Simulation summary

DFT (PBEsol) predicts that MnB2 [P6/mmm] (at a pressure of 20 GPa) has a cell length a of 2.938 Å, a unit-cell parameter c of 2.781 Å, a mass per unit volume of 6.115 g cm⁻³, a mean nearest-neighbour (NN) spacing of 1.862 Å, a distance from boron to the closest atom in its first coordination shell of 1.696 Å and a maximum distance from B to its first-shell neighbors of 1.696 Å. Experiment gives MnB2 (P6/mmm) at ambient pressure a = 3.009, c = 3.039 Å. Experiment gives MnB2 (hexagonal, P6/mmm) at ambient pressure a density of 5.3 g/cm³ (298 K). r2SCAN+D3(BJ) gives InS [P6_3/mmc] (initial structure: wurtzite) (remark: doubtful: it includes the strain energy of another functional's geometry) a relative energy vs. the P63/mmc polymorph of 273.9 meV atom⁻¹. PET-OMat-S (machine-learned potential) gives Pt3PdGe4 [Pm] a volume of 16.8 Å3/atom. r2SCAN+rVV10 predicts that ZrSnGe2Se8 [Pmm2] (at a pressure of 8 GPa) has an average DOS within approximately ±0.4 eV of the Fermi level of 0.366 states/eV per atom. DFT (PBEsol) gives CoTi [Pm-3m] an average DOS within approximately ±0.2 eV of the Fermi level of 1.115 states/eV per atom, an average vF of 3.164 10⁵ m/s, a spin polarisation near the Fermi level of 13.56 % and a maximum spin magnetic moment on a single atom of 0.750 μ_B. PBE+D3(BJ) gives MgSn5O6 [P4mm] (at a pressure of 4 GPa) a volume of 15.7 Å3/atom. DFT-LDA predicts that InGaMgO4 [Imma] has an orientationally averaged effective hole mass (harmonic average) of 1.349 mₑ. GFN1-xTB (tight binding) gives rock-salt AlP [Fm-3m] a volume of 17.4 Å3/atom. HSE03 gives In4PbI6 [Pbam] a calculated bandgap energy of 1.94 eV. DFT (PBEsol) predicts that an isolated sheet of ordered NbS1.5Se0.5 (with the lattice vectors of Mo2S3Se) has an average DOS within approximately ±0.2 eV of the Fermi level of 0.845 states/eV per atom. vdW-DF predicts that ScInAlGaO6 [R3] (remark: doubtful) has an orientationally averaged effective hole mass (harmonic average) of 2.314 mₑ. DFT (PBEsol) predicts that NbSi3C2Ge2 [Amm2] has a calculated bandgap energy of 0.00 eV. PET-OMAD-S (machine-learned potential) predicts that InAlO3 [P63/mmc] (+1% biaxial strain in the (10-10) plane) (remark: without LO-TO splitting) has an ω_max(Γ) of 726 cm^-1. r2SCAN+D3(BJ) gives HfTi4S3Se7 [P3m1] (-1.2% biaxial strain in the (0001) plane) a cell length a of 3.503 Å, a unit-cell parameter c of 30.02 Å, a mass per unit volume of 5.304 g cm⁻³, a mean nearest-neighbour (NN) spacing of 2.509 Å, a distance from titanium to the closest atom in its first coordination shell of 2.415 Å and a maximum distance from Ti to its first-shell neighbors of 2.563 Å. BLYP predicts that NiAs-type CrTe [P63/mmc] (-2% biaxial strain in the (0001) plane) has a volume of 24.8 Å3/atom. Experimentally, unstrained CrTe (P63/mmc) has a volume of 21.31 Å³/atom (diffraction). PBE0@PBE predicts that Be4TeO7 [F-43m] (at a pressure of 12 GPa) has a calculated bandgap energy of 4.51 eV.